We ran r2SCAN+D4 on Zn(OH)2 (zinc(II) hydroxide) in P212121 and found that its calculated band gap is 3.5 eV.
We ran G0W0 with spin-orbit coupling on Ra2Ba2P2O in I4/mmm and found that its calculated band gap is 1.5 eV.
We ran DFT-r2SCAN on NdCoO3 (neodymium cobaltate) in R-3c and found that its volume is 11 Å³ per atom. In the lab, NdCoO3 (Pm-3m) shows a volume of 10.72 Å³/atom (diffraction).
When KWSe2 in P-1 is calculated with DFT-r2SCAN (remark: without LO-TO splitting), the highest zone-center phonon frequency is 298 cm⁻¹.
When Cs2AuBi in Cmcm is calculated with r2SCAN+rVV10, the density is 6.57 g/cm³, the energy above competing phases is -33 meV/atom and the cohesive energy is 2.51 eV/atom.
When CsPt4Si4 in I4/m is calculated with r2SCAN+rVV10, from the optical spectrum, the plasma energy of the free electrons is 2.94 eV.
We ran DFT-r2SCAN on V5Mo7P4 in C2 and found that its density is 7.90 g/cm³, its energy above competing phases is 42 meV/atom, its cohesive energy is 5.28 eV/atom and its states at Fermi level is 0.35 per eV per atom.
We ran DFT-r2SCAN on InBO2 in R-3c and found that its calculated band gap is 1.9 eV.
When La2RuCuH2 in R3m is calculated with DFT-r2SCAN, the net magnetic moment is 0.0 μB per atom.
We ran rev-vdW-DF2 on Bi2SbTeI in R3m and found that its calculated band gap is 0.1 eV.
When antifluorite dimagnesium stannide in Fm-3m is calculated with DFT-HSE06, the net magnetic moment is 0.0 μB per atom.
We ran DFT-PBEsol on Sm3InC in Pm-3m and found that its rise of pressure for each kelvin at fixed volume and 300 K by PBEsol is 1.84 MPa/K.
When Y2CoCH2 in Immm is calculated with PET-OMat, quasi-harmonic to first order (on a structure that the potential relaxed and DFT didn't), the mean linear thermal expansion at 300 K by a learned potential is 10.3 10⁻⁶/K, the mean Grüneisen parameter at 300 K by a learned potential is 1.54, the thermal expansion along a at 300 K by a learned potential is 6.6 10⁻⁶/K, the thermal expansion along b at 300 K by a learned potential is 17.0 10⁻⁶/K and the thermal expansion along c at 300 K by a learned potential is 7.2 10⁻⁶/K.
When CaPbO3 (calcium metaplumbate) in Cmcm is calculated with DFT-HSE06, the calculated least direct gap is 2.44 eV.
We ran r2SCAN+rVV10 on CsNbO2F2 in P4/mmm and found that its calculated band gap is 1.8 eV.
When ZnSb2O6 in P42/mnm is calculated with r2SCAN+rVV10, the formation energy is -1.7 eV per atom.
We ran r2SCAN+rVV10 on Y2C2HBr in Cm and found that its calculated band gap is 0.0 eV.
We ran r2SCAN+D4 on CuHgAlCl6 in C2 and found that its volume is 26 Å³ per atom.
We ran DFT-PBEsol on CdSnSe2 in R-3m and found that its calculated band gap is 0.0 eV.
When KBeAs in P4/nmm is calculated with DFT-HSE06, the calculated band gap is 1.6 eV.
We ran DFT-r2SCAN on AgIn2S3Cl in Imm2 (temperature: 300) and found that its lattice thermal conductivity in its best direction at 300 K by the Boltzmann equation in r2SCAN is 0.80 W/(m K), its lattice thermal conductivity in its worst direction at 300 K by the Boltzmann equation in r2SCAN is 0.66 W/(m K), its ratio of the best direction's lattice thermal conductivity to the worst's at 300 K by the Boltzmann equation in r2SCAN is 1.21, its mean lattice thermal conductivity with one isotope of each element at 300 K by the Boltzmann equation in r2SCAN is 0.73 W/(m K), its mean width of the phonons, as a share of their frequency, in r2SCAN at 300 K is 7.2 % and its share of the lattice thermal conductivity that is tunnelling between modes in r2SCAN at 300 K is 32 %.
We ran rev-vdW-DF2 on RbCuO in I4/mmm and found that its volume is 22 Å³ per atom. Experiment gives it a volume of 22.04 Å³/atom (diffraction).
When BiOAt in Pnma is calculated with r2SCAN+rVV10, the mean electron effective mass is 0.42 electron masses.
We ran r2SCAN+rVV10 on CaPbTe2 in P4/mmm and found that its static dielectric constant is 60.
We ran r2SCAN+rVV10 on Na2PdAs in Cmcm and found that its formation energy is -0.5 eV per atom.
We ran r2SCAN, of the electrons alone, at long wavelengths on LiCaYN2 in P3m1 and found that its birefringence is 0.020 and its refractive index is 2.513.
When Rb4(N3)3I in I4/mmm is calculated with r2SCAN+rVV10, the formation energy is -0.4 eV per atom.
When La3GaO in Pm-3m is calculated with DFT-PBEsol, the mean linear thermal expansion at 300 K in the full quasi-harmonic approximation by PBEsol is 10.8 10⁻⁶/K, the share of the positive part of the expansion at 300 K that modes with a negative Grüneisen parameter cancel, by PBEsol is 0.0 % and the absolute value of the change of pressure for each kelvin at fixed volume and 300 K by PBEsol is 2.27 MPa/K.
We ran DFT-r2SCAN on NbMoO5(OH) in P1 and found that its volume is 12 Å³ per atom.
When Th2RhSi3 in Imm2 is calculated with DFT-r2SCAN, the formation energy is -1.0 eV per atom.
We ran DFT-r2SCAN on Ba3Ga3Ge2TaO14 in P321 and found that its formation energy is -2.6 eV per atom.
When CsLiBe2Cl6 in P1 is calculated with r2SCAN+rVV10, the formation energy is -2.0 eV per atom.